| Compound | Space group | Functional | Average volume per atom [Å³ per atom] | experiment |
|---|---|---|---|---|
| Cs2TlCrBr6 | Fm-3m | r2SCAN+U+rVV10 | 34.9 | - |
| Co₆Ga₅ | C2/m | DFT-r2SCAN | 12.5 | - |
| C₈H₅N₄NaO₄ | P1̄ | r2SCAN+rVV10 | 11.2 | volume 11.84 Å³/atom (296 K, diffraction) |
| Ca₄PtCu₃ | Pmm2 | DFT-r2SCAN | 23.4 | - |
| Zr₂Au₂Zn₁₅ | R3̄m | DFT-r2SCAN | 15.1 | - |
| CoNi2Zn | Pmmm | DFT-r2SCAN | 11.2 | - |
| BaPt₂Ge₂ | I4/mmm | DFT-r2SCAN | 21.5 | - |
| NiW3(PO4)6 | P1 | r2SCAN+U | 13.6 | - |
| C₄H₈ClCuOS | P2₁/c | r2SCAN+rVV10 | 9.9 | volume 10.68 Å³/atom (293 K, diffraction) |
| MnNi₁₄Cu | P4/mmm | DFT-r2SCAN | 10.7 | - |
| Zn8Al | I4/mmm | DFT-r2SCAN | 15.0 | - |
| BaLaMnSe3 | Cmcm | r2SCAN+rVV10 | 28.3 | - |
| Ca7Au3 | Pbca | DFT-r2SCAN | 31.2 | volume 31.17 Å³/atom (diffraction) |
| Zr2Rh | I4/mmm | DFT-r2SCAN | 19.3 | - |
| BaSn₂VF₈ | P1̄ | r2SCAN+U | 16.4 | - |
| RbSrNpBr6 | P-31c | r2SCAN+U | 42.2 | - |